Computed values

Calculations on NiPdO3 (space group R-3) with r²SCAN+U yield an effective mass of electrons of 2.50 m0.
Calculations on Bi$_{3}$AsSe$_{2}$ (space group C2/c, #15) with r²SCAN+rVV10 yield a Re(ε) at 633 nm of -20 and an ε$_{2}$ at 633 nm of 42.
Calculations on Zr$_{3}$TiMn$_{8}$ (space group P3m1, #156) with r2SCAN yield a Mn–Mn nearest-neighbor distance of 2.52 Å, a minimum zirconium–manganese bond distance d$_{min}$ of 2.95 Å and a minimum zirconium–titanium bond distance d$_{min}$ of 2.95 Å.
With r²SCAN+SOC, we obtain for C18H14N4OS (space group P21) an E$_{g}$ (r2SCAN+SOC) of 2.65 eV.
With r2SCAN, we obtain for La$_{2}$CoC$_{4}$ (space group Ibam, #72) a shear modulus of 44.5 GPa, a Young's modulus of elasticity of 118 GPa, a Poisson ratio of 0.33, a density ρ of 6.04 g/cc, a hydrostatic bulk modulus of 114 GPa and an A$_{U}$ of 0.83.
With r²SCAN+rVV10, we obtain for YAgS$_{2}$ (space group R$\bar{3}$m, #166) an Ag-site V$_{zz}$ of -21.2 ×10²¹ V/m², an EFG asymmetry (Ag) of 0.00, an Y-site V$_{zz}$ of 2.10 ×10²¹ V/m², an EFG asymmetry (Y) of 0.00, a S-site V$_{zz}$ of 5.40 ×10²¹ V/m² and an EFG asymmetry (S) of 0.00.
Calculations on CaNiF$_{4}$ (space group C2/c, #15) with r²SCAN+U yield an electron occupation of the 3d subshell per nickel atom of 8.1, a centroid of the occupied Ni 3d PDOS (E$_{VBM}$ = 0) of -1.49 eV, an electron occupation of the 2p subshell per fluorine atom of 5.8 and a centroid of the occupied F 2p PDOS (E$_{VBM}$ = 0) of -2.72 eV.
With r2SCAN, we obtain for Hf$_{2}$MnB$_{2}$ (space group P4/mbm, #127) an enthalpy of formation of -0.64 eV per atom.
Calculations on CuMg$_{2}$IrO$_{6}$ (space group P1, #1) with r2SCAN yield a net magnetization of 0.00 μ_B/atom.
Calculations on SrRh$_{2}$Si$_{2}$ (space group I4/mmm, #139) with r2SCAN yield a product of resistivity and electron mean free path along the least favourable axis of 21.2 ×10⁻¹⁶ Ω m².
With HSE06, we obtain for C10H5Cl4NS2 (space group P21) a calculated VBM–CBM gap of 3.53 eV.
With r²SCAN+rVV10, we obtain for K$_{2}$YSbTe$_{4}$ (space group P2/m, #10) a hole effective mass along [100] of 0.46 m0, a b-axis hole effective mass of 1.0 m0 and a hole effective mass m$_{h}$* normal to the (001) plane of 9.4 m0.
With r2SCAN, we obtain for Y$_{5}$Rh$_{6}$In (space group Immm, #71) a 4d-projected local density of states at the Fermi level per eV per yttrium atom of 0.30, a 4d-projected local density of states at the Fermi level per eV per rhodium atom of 0.34, a 5s-projected local density of states at the Fermi level per eV per indium atom of 0.048 and a 5p-projected local density of states at the Fermi level per eV per indium atom of 0.30.
With r2SCAN, we obtain for UZr$_{3}$N$_{4}$ (space group P2/c, #13) a calculated VBM–CBM gap of 0.00 eV.
With r2SCAN, we obtain for WCrB$_{2}$ (space group I$\bar{4}$m2, #119) a product of resistivity and electron mean free path along the least favourable axis of 36.1 ×10⁻¹⁶ Ω m².
With r²SCAN+U, we obtain for Li$_{3}$MnV(PO$_{4}$)$_{2}$F$_{2}$ (space group P$\bar{1}$, #2) a hole effective mass at 29° from [111] of 7.4 m0.
Calculations on Ba$_{3}$La$_{2}$YTe$_{6}$ (space group C2/m, #12) with r²SCAN+rVV10 yield a plasma frequency of 3.45 eV, a root-mean-square Fermi velocity of 5.83 ×10⁵ m/s, a product of electrical resistivity ρ and carrier mean free path λ of 24.9 ×10⁻¹⁶ Ω m², a minimum plasma frequency of 3.24 eV, a Drude plasma energy (maximum over directions) of 3.56 eV and a product of bulk resistivity and mean free path (ρ$_{0λ}$) along the optimal axis of 23.5 ×10⁻¹⁶ Ω m².
With r2SCAN, we obtain for Cs$_{5}$Cd$_{2}$Tl$_{11}$ (space group Amm2, #38) an electron occupation of the 6p subshell per thallium atom of 1.9 and an occupied Tl 6p band center relative to the Fermi level of -2.36 eV.
With HSE06, we obtain for K$_{3}$Lu(BO$_{3}$)$_{2}$ (space group Pnnm, #58) a calculated lowest direct bandgap of 4.90 eV and a bandgap calculated with spin–orbit coupling (SOC) of 4.91 eV.
Calculations on BaScGe (space group P4/nmm, #129) with r2SCAN yield a volume of 29.7 Å^3/atom.
With r²SCAN+SOC, we obtain for BiSbS$_{3}$ (space group C2/m, #12) a SOC-induced valence-band spin splitting of 0.00 meV, a VB spin-splitting coefficient α of 0.00 eV Å, a CB spin splitting of 0.00 meV and a conduction-band spin-splitting coefficient α of 0.00 eV Å.
With r2SCAN, we obtain for Ag8OF6 (space group R-3) a mean Bader charge on silver atoms of 0.67 e, a mean Bader charge on oxygen atoms of -1.00 e and a mean Bader charge on fluorine atoms of -0.73 e.
With r²SCAN+rVV10, we obtain for CsRb$_{3}$Ag$_{2}$P$_{2}$ (space group Pm, #6) a calculated lowest direct bandgap of 1.28 eV.
Calculations on Co$_{5}$Ge$_{7}$ (space group I4mm, #107) with r2SCAN yield an average interband dielectric loss factor ε″ over the 800–2500 nm band of 29.
Calculations on Lu(CH$_{3}$ON)$_{2}$(HCO$_{2}$)$_{3}$ (space group C2, #5) with r2SCAN yield an electron density-of-states effective mass of 14 m0, a conduction band effective density of states N$_{c}$ at 300 K of 1.3e+21 per cm³, a gap to the next-higher conduction band of 0.11 eV, an effective mass (holes) of 4.0 m0, a hole density-of-states effective mass of 4.3 m0 and a valence-band effective DOS at 300 K of 2.3e+20 per cm³.
Calculations on Hf$_{2}$TaAl (space group P4/mmm, #123) with r2SCAN yield a reflectance at 450 nm of 52 %, a reflectance at 550 nm of 47 %, a reflectance at 633 nm of 47 % and a reflectance at 650 nm of 48 %.
Calculations on Co (space group P4132) with r2SCAN yield a volume of 10.9 Å^3/atom. In the lab, Co (Fm-3m) shows a volume of 11.17 Å³/atom (diffraction).
Calculations on LaMgRh$_{4}$ (space group F$\bar{4}$3m, #216) with r2SCAN yield a La-site V$_{zz}$ of 0.00 ×10²¹ V/m², a Mg-site V$_{zz}$ of 0.00 ×10²¹ V/m², a Rh-site V$_{zz}$ of -3.57 ×10²¹ V/m² and an EFG asymmetry (Rh) of 0.00.
With r2SCAN, we obtain for CaRh$_{2}$Bi$_{2}$ (space group P2$_{1}$/m, #11) a reflectance at 450 nm of 38 %, a reflectance at 550 nm of 50 %, a reflectance at 633 nm of 57 % and a reflectance at 650 nm of 58 %.
Calculations on stannite Cu$_{2}$HgGeS$_{4}$ (space group I$\bar{4}$2m, #121) with r2SCAN yield an effective mass of conduction electrons within the a–b plane of 0.11 m0 and a m$_{e}$*[001] of 0.095 m0.
With r2SCAN, we obtain for NiCuSn$_{4}$ (space group P4/mmm, #123) a N(E$_{F}$) including spin-orbit coupling of 0.36 per eV per atom.
With r2SCAN, we obtain for Au$_{2}$P$_{7}$ (space group C2/m, #12) an electron density-of-states effective mass of 2.1 m0, a conduction band effective density of states N$_{c}$ at 300 K of 7.9e+19 per cm³, a gap to the next-higher conduction band of 0.05 eV, an effective mass (holes) of 0.44 m0, a hole density-of-states effective mass of 0.50 m0 and a valence-band effective DOS at 300 K of 8.8e+18 per cm³.